Simulation summary

Formula & Symmetry & Method & Remark & Result & experimental value \\
\hline
Sc$_4$AgC$_2$I & P-6m2 & r2SCAN+rVV10 & the magnetic order is undecided & maximum local moment m$_{max}$ 0.09 μB; saturation magnetization 0.05 T; spin polarization ratio at the Fermi energy (absolute value) 24 % & - \\
ScHfCuZn & F-43m & PBEsol & - & maximum local moment m$_{max}$ 0.17 μB; saturation magnetization 0.11 T; spin polarization ratio at the Fermi energy (absolute value) 39 %; min(E$_{non}$-FM) − E$_{FM}$ 6 meV per magnetic atom & - \\
ThTcH$_4$ & P-6m2 & r2SCAN & the magnetic order is undecided & maximum local moment m$_{max}$ 0.24 μB; saturation magnetization 0.08 T; spin polarization ratio at the Fermi energy (absolute value) 2 %; min(E$_{non}$-FM) − E$_{FM}$ 2 meV per magnetic atom & - \\
LuRuC & P42/mmc & r2SCAN+rVV10 & the magnetic order is undecided & maximum local moment m$_{max}$ 0.12 μB; saturation magnetization 0.04 T; spin polarization ratio at the Fermi energy (absolute value) 7 %; min(E$_{non}$-FM) − E$_{FM}$ 2 meV per magnetic atom & - \\
RbEuCl3 & Pm-3m & r2SCAN+rVV10 & - & maximum local moment m$_{max}$ 6.83 μB; saturation magnetization 0.47 T; min(E$_{non}$-FM) − E$_{FM}$ 1 meV per magnetic atom & - \\
Sc3Zr3OsBi2 & P-62m & r2SCAN & the magnetic order is undecided & maximum local moment m$_{max}$ 0.15 μB; saturation magnetization 0.08 T; spin polarization ratio at the Fermi energy (absolute value) 3 %; min(E$_{non}$-FM) − E$_{FM}$ 2 meV per magnetic atom & - \\
TiCo3 & I4/mmm & r2SCAN & - & maximum local moment m$_{max}$ 1.61 μB; saturation magnetization 0.91 T; spin polarization ratio at the Fermi energy (absolute value) 65 % & - \\
KMn$_2$SbSe & I4mm & r2SCAN+rVV10 & - & maximum local moment m$_{max}$ 4.05 μB; saturation magnetization 0.00 T; min(E$_{non}$-FM) − E$_{FM}$ -390 meV per magnetic atom & - \\
LiMnBr$_3$ & R-3 & r2SCAN+U & - & maximum local moment m$_{max}$ 4.56 μB; saturation magnetization 0.00 T; min(E$_{non}$-FM) − E$_{FM}$ -1 meV per magnetic atom & - \\
ScCoH$_4$ & Cmcm & r2SCAN & - & maximum local moment m$_{max}$ 1.04 μB; saturation magnetization 0.00 T; spin polarization ratio at the Fermi energy (absolute value) 0.0 %; min(E$_{non}$-FM) − E$_{FM}$ -112.9 meV per magnetic atom & - \\
GaCrO3 & R3c & r2SCAN+U+rVV10 & - & maximum local moment m$_{max}$ 2.46 μB; saturation magnetization 0.72 T; min(E$_{non}$-FM) − E$_{FM}$ 6 meV per magnetic atom & - \\
Ni$_3$Pb$_2$Se$_2$ shandite & - & r2SCAN & the magnetic order is undecided & maximum local moment m$_{max}$ 0.11 μB; saturation magnetization 0.03 T; spin polarization ratio at the Fermi energy (absolute value) 42 %; min(E$_{non}$-FM) − E$_{FM}$ 1 meV per magnetic atom & - \\
Sc$_2$N & P-3m1 & r2SCAN & - & maximum local moment m$_{max}$ 0.19 μB; saturation magnetization 0.00 T; spin polarization ratio at the Fermi energy (absolute value) 0.0 %; min(E$_{non}$-FM) − E$_{FM}$ -32 meV per magnetic atom & - \\
Cs$_2$NiAs$_2$ & Cmcm & r2SCAN+rVV10 & the magnetic order is undecided & maximum local moment m$_{max}$ 0.24 μB; saturation magnetization 0.05 T; spin polarization ratio at the Fermi energy (absolute value) 51 %; min(E$_{non}$-FM) − E$_{FM}$ 0.0 meV per magnetic atom & - \\
La$_2$Bi & I4/mmm & r2SCAN+rVV10 & - & maximum local moment m$_{max}$ 0.25 μB; saturation magnetization 0.11 T; spin polarization ratio at the Fermi energy (absolute value) 15 %; min(E$_{non}$-FM) − E$_{FM}$ 5 meV per magnetic atom & - \\
Zr$_2$TiS$_4$ & C2/m & PBEsol & the magnetic order is undecided & maximum local moment m$_{max}$ 0.33 μB; saturation magnetization 0.05 T; spin polarization ratio at the Fermi energy (absolute value) 34 %; min(E$_{non}$-FM) − E$_{FM}$ 1 meV per magnetic atom & - \\
Zn$_3$NbN$_4$ & P-43m & r2SCAN & - & maximum local moment m$_{max}$ 0.19 μB; saturation magnetization 0.12 T; spin polarization ratio at the Fermi energy (absolute value) 96 %; min(E$_{non}$-FM) − E$_{FM}$ 8 meV per magnetic atom & - \\
LaFe4Sb12 & Im-3 & r2SCAN & - & maximum local moment m$_{max}$ 1.13 μB; saturation magnetization 0.00 T; spin polarization ratio at the Fermi energy (absolute value) 0.0 %; min(E$_{non}$-FM) − E$_{FM}$ -16 meV per magnetic atom & - \\
LiCaCu$_2$N$_2$ & P-4m2 & r2SCAN & the magnetic order is undecided & maximum local moment m$_{max}$ 0.23 μB; saturation magnetization 0.15 T; spin polarization ratio at the Fermi energy (absolute value) 98 %; min(E$_{non}$-FM) − E$_{FM}$ 2 meV per magnetic atom & - \\
Ba2Mn2SbAsF2 & P4/nmm & r2SCAN & - & maximum local moment m$_{max}$ 4.14 μB; saturation magnetization 0.00 T; min(E$_{non}$-FM) − E$_{FM}$ -362 meV per magnetic atom & - \\
Sc$_2$TcPd & P4/mmm & r2SCAN & the magnetic order is undecided & maximum local moment m$_{max}$ 0.13 μB; saturation magnetization 0.02 T; spin polarization ratio at the Fermi energy (absolute value) 9 %; min(E$_{non}$-FM) − E$_{FM}$ 1 meV per magnetic atom & - \\
ScMn$_2$ & Cmcm & r2SCAN & - & maximum local moment m$_{max}$ 3.37 μB; saturation magnetization 0.01 T; spin polarization ratio at the Fermi energy (absolute value) 25 % & - \\
Li2MnAgB4 & P-6m2 & r2SCAN+rVV10 & the magnetic order is undecided & maximum local moment m$_{max}$ 2.72 μB; saturation magnetization 0.38 T; spin polarization ratio at the Fermi energy (absolute value) 30 %; min(E$_{non}$-FM) − E$_{FM}$ -0.1 meV per magnetic atom & - \\
chromium oxide hydroxide & Pmn2$_1$ & r2SCAN+rVV10 & - & maximum local moment m$_{max}$ 2.37 μB; saturation magnetization 0.00 T; min(E$_{non}$-FM) − E$_{FM}$ -14.1 meV per magnetic atom & - \\
Ni$_2$CuAl & Fm-3m & r2SCAN & - & maximum local moment m$_{max}$ 0.17 μB; saturation magnetization 0.08 T; spin polarization ratio at the Fermi energy (absolute value) 12 %; min(E$_{non}$-FM) − E$_{FM}$ 1 meV per magnetic atom & - \\
MnFe$_2$As & P4/mmm & r2SCAN & - & maximum local moment m$_{max}$ 3.31 μB; saturation magnetization 1.96 T; spin polarization ratio at the Fermi energy (absolute value) 29 %; min(E$_{non}$-FM) − E$_{FM}$ 25.1 meV per magnetic atom & - \\
rhombohedral perovskite LaCuO$_3$ & - & r2SCAN & - & maximum local moment m$_{max}$ 0.71 μB; saturation magnetization 0.00 T; min(E$_{non}$-FM) − E$_{FM}$ -90 meV per magnetic atom & - \\
NiMoN$_2$ & R3m & r2SCAN & - & maximum local moment m$_{max}$ 1.43 μB; saturation magnetization 0.00 T; spin polarization ratio at the Fermi energy (absolute value) 0.0 %; min(E$_{non}$-FM) − E$_{FM}$ -74 meV per magnetic atom & - \\
Co2FeAl & Fm-3m & r2SCAN & - & maximum local moment m$_{max}$ 2.93 μB; saturation magnetization 1.29 T; spin polarization ratio at the Fermi energy (absolute value) 64 % & saturation magnetisation 1.23 T (bulk); CoFe0.5Al0.5 (Pm-3m): ordered moment 2.68 μB (film, 10 nm, for Fe, 300 K, XMCD sum rules) \\
La2YFeN4 & Pmmm & r2SCAN & - & maximum local moment m$_{max}$ 2.24 μB; saturation magnetization 0.00 T; spin polarization ratio at the Fermi energy (absolute value) 0.0 %; min(E$_{non}$-FM) − E$_{FM}$ -210.3 meV per magnetic atom & - \\
UNpCo$_2$ & P2$_1$3 & r2SCAN & - & maximum local moment m$_{max}$ 2.28 μB; saturation magnetization 0.00 T; spin polarization ratio at the Fermi energy (absolute value) 0.0 %; min(E$_{non}$-FM) − E$_{FM}$ -16 meV per magnetic atom & - \\
Co2Ga3 & P-3m1 & r2SCAN & the magnetic order is undecided & maximum local moment m$_{max}$ 0.71 μB; saturation magnetization 0.23 T; spin polarization ratio at the Fermi energy (absolute value) 43 %; min(E$_{non}$-FM) − E$_{FM}$ 1 meV per magnetic atom & - \\